First-principles data

compound, space group, measured, method, result
La2Sc4Si3O2, I4/mmm, -, r2SCAN meta-GGA, magnetization 0.079 T; spin polarization at the Fermi level 7 %
V4O9, Cmmm, -, r2SCAN+U, magnetization 0.14 T
V5Ru4Rh, P4/mmm, -, r2SCAN meta-GGA, magnetization 0.44 T; spin polarization at the Fermi level 73 %
Mo2Mn4Ga3C3, C2/c, -, r2SCAN meta-GGA, magnetization 0.91 T; spin polarization at the Fermi level -12 %
VCrRuGe, F-43m, -, r2SCAN meta-GGA, magnetization 0.22 T; spin polarization at the Fermi level -98 %
MnFeRh4Ga2, P4/mmm, -, r2SCAN meta-GGA, magnetization 0.98 T; spin polarization at the Fermi level 42 %
AcAlPuO6, P312, -, r2SCAN meta-GGA, magnetization 0.18 T
FeNi5Al4, P4/mmm, -, r2SCAN meta-GGA, magnetization 0.39 T; spin polarization at the Fermi level -29 %
GaVO3, P63/mmc, -, r2SCAN+U, magnetization 0.45 T
NaMnGe2O6, C2/c, -, r2SCAN+U, magnetization 0.40 T
NiRh2, P4/nmm, -, r2SCAN meta-GGA, magnetization 0.42 T; spin polarization at the Fermi level -20 %
Cs7Np3O6Cl12, I-43d, -, r2SCAN+U, magnetization 0.054 T; spin polarization at the Fermi level 100 %
EuAl2Si2, P-3m1, "saturation moment per atom = 1.4 μB (single crystal, in a saturating field, 2 K, SQUID magnetisation)", r2SCAN meta-GGA, magnetization 0.75 T; spin polarization at the Fermi level 71 %
Y6VBi2, P-62m, -, r2SCAN+rVV10, magnetization 0.007 T; spin polarization at the Fermi level -57 %
Mn2Pd3Au3, Immm, -, r2SCAN meta-GGA, magnetization 0.80 T; spin polarization at the Fermi level 14 %
TlIn2UI6, R3, -, r2SCAN+U, magnetization 0.072 T
PbCePuO2, I4mm, -, r2SCAN meta-GGA, magnetization 0.60 T; spin polarization at the Fermi level 84 %
Y2Sc, I4/mmm, -, r2SCAN meta-GGA, magnetization 0.085 T; spin polarization at the Fermi level 36 %
BaEu2VO5, Immm, -, r2SCAN+U, magnetization 1.34 T; spin polarization at the Fermi level 100 %
Nb3Ni3C, Fd-3m, -, r2SCAN meta-GGA, magnetization 0.16 T; spin polarization at the Fermi level 16 %
CsBiCrCl6, C2, -, r2SCAN+U+rVV10, magnetization 0.15 T
Sc4TiPd5, P4/mmm, -, r2SCAN meta-GGA, magnetization 0.068 T; spin polarization at the Fermi level 26 %
BiMgMn2O6, R3, -, r2SCAN+U, magnetization 0.75 T; spin polarization at the Fermi level 100 %
CoSnF6·6H2O, P-1, -, r2SCAN+U+rVV10, magnetization 0.13 T